First-principles data

At the HSE06 level, DyAgCu3Au [R3m] shows a net magnetic moment μ of 0.88 μB/atom.

According to PBEsol, Sr4TiCoO8 [Cmmm] has a net magnetic moment μ of 0.07 μB/atom.

According to r2SCAN+D3(BJ), VCdBr4 [C2/m] (spins parallel) has a net magnetic moment μ of 0.50 μB/atom.

According to HSE06, VMo2S4 [C2/m] has a net magnetic moment μ of 0.42 μB/atom.

At the PBEsol level, CoPd3 [P4/nmm] (on the lattice of CoNi3) shows a net magnetic moment μ of 0.43 μB/atom. In the lab, unstrained CoPd3 (phase not stated) shows a saturation moment per atom of 0.85 μB (extrapolated to 0 K and infinite field, magnetic induction).

At the rMS-RPBEl level, GdCuIn [P-62m] shows a net magnetic moment μ of 2.44 μB/atom.

At the LDA level, Mn2FeSn [P4/mmm] shows a net magnetic moment μ of 1.48 μB/atom. Experiment gives Mn2FeSn (alloy, P63/mmc) a saturation moment per atom of 1.045 μB (5 K, neutron powder diffraction).

According to HSE06, In2VF6 [C2/m] (spins alternating (001) planes) has a net magnetic moment μ of 0.00 μB/atom.

According to r2SCAN, Mn4S3Se [P3m1] has a net magnetic moment μ of 2.50 μB/atom.

At the LDA level, VCu8 [I4/mmm] shows a net magnetic moment μ of 0.27 μB/atom.

At the LDA (VWN) level, Mn2FePtPd2 [P4mm] (ε_[110] = -1.5%, uniaxial) (remark: not the ground state) shows a net magnetic moment μ of 2.00 μB/atom.

At the PBEsol+SOC level, UFe4Si4 [I4/m] ((001)-plane biaxial strain: +3.6%, cell clamped out of plane) (remark: not the ground state) shows a net magnetic moment μ of 0.22 μB/atom.

According to PBEsol, Pd3Pt2Ni3 [R3m] (lattice fixed to that of Fe3Pt2Ni3) has a net magnetic moment μ of 0.40 μB/atom.

At the N12 level, Fe5PdNi6 [Cmmm] shows a net magnetic moment μ of 1.40 μB/atom.

At the PBEsol+U level, Ni2BiSbO8 [Immm] (on the lattice of Fe2BiSbO8) shows a net magnetic moment μ of 0.00 μB/atom.

At the PBEsol level, CaMnRuGe2 [I-4m2] (up-up-down spin configuration) shows a net magnetic moment μ of 0.18 μB/atom.